Q: What does GGA-PBEsol give for AuPt₂Sc₃ (space group No. 123) (remark: without LO-TO splitting)?
A: The highest phonon wavenumber at q = 0 (without LO–TO splitting) is 254 cm⁻¹.

Q: What does GGA-PBEsol give for CuRuBaGe₂ (space group No. 119) (remark: without LO-TO splitting)?
A: The highest phonon wavenumber at q = 0 (without LO–TO splitting) is 261 cm⁻¹.

Q: What does r²SCAN give for La2YO3 (space group P-3m1) (+2.4% biaxial strain in the (0001) plane, other dimensions held) (remark: without LO-TO splitting)?
A: The highest phonon wavenumber at q = 0 (without LO–TO splitting) is 356 cm⁻¹.

In experiments on unstrained MoS2 (P63/mmc), the highest zone-centre phonon is 470 cm⁻¹ (300 K, infrared reflectivity).
Task: estimate the GFN1-xTB (tight binding) result for 3R-MoS₂ (+1% uniaxial strain along [1-100]) (remark: doubtful: it relaxed to a cell whose proportions differ from the given one's by over 8%; without LO-TO splitting).
Answer: highest phonon wavenumber at q = 0 (without LO–TO splitting) 401 cm⁻¹

Q: What does MACE-MPA-0 (machine-learned potential) give for Nb₂PbO₆ (space group No. 12) (remark: without LO-TO splitting)?
A: The highest phonon wavenumber at q = 0 (without LO–TO splitting) is 795 cm⁻¹.

Q: What does GGA-PBEsol give for ScMgNS (space group No. 123) (remark: without LO-TO splitting)?
A: The highest phonon wavenumber at q = 0 (without LO–TO splitting) is 468 cm⁻¹.

Q: What does HSE12s give for PtGe₂ (space group No. 58) (remark: without LO-TO splitting)?
A: The highest phonon wavenumber at q = 0 (without LO–TO splitting) is 261 cm⁻¹.

Q: What does MACE-MPA-0 (machine-learned potential) give for AlGaIn₂P₃As (space group No. 8) (on the lattice of In2GaAlP3Sb) (remark: without LO-TO splitting)?
A: The highest phonon wavenumber at q = 0 (without LO–TO splitting) is 347 cm⁻¹.

Q: What does rVV10 give for PtSeSO₈ (space group No. 8) (-0.8% biaxial strain in the (010) plane) (remark: without LO-TO splitting)?
A: The highest phonon wavenumber at q = 0 (without LO–TO splitting) is 1254 cm⁻¹.

Task: estimate the HSEsol result for CuMn₂Ge (space group No. 123) (remark: doubtful: it relaxed to a cell whose proportions differ from the given one's by over 8%; without LO-TO splitting).
Answer: highest phonon wavenumber at q = 0 (without LO–TO splitting) 236 cm⁻¹

As measured, unstrained Sb (R-3m) has a highest zone-centre phonon of 155.8 cm⁻¹ (single crystal, 7 K, femtosecond pump-probe reflectivity).
Task: estimate the HSE12 result for rhombohedral Sb (space group No. 166) (+1% biaxial strain in the (11-20) plane) (remark: without LO-TO splitting).
Answer: highest phonon wavenumber at q = 0 (without LO–TO splitting) 174 cm⁻¹

Task: estimate the r2SCAN+D3(BJ) result for Sb₄S₃SeTe₂ (space group No. 160) (remark: without LO-TO splitting).
Answer: highest phonon wavenumber at q = 0 (without LO–TO splitting) 253 cm⁻¹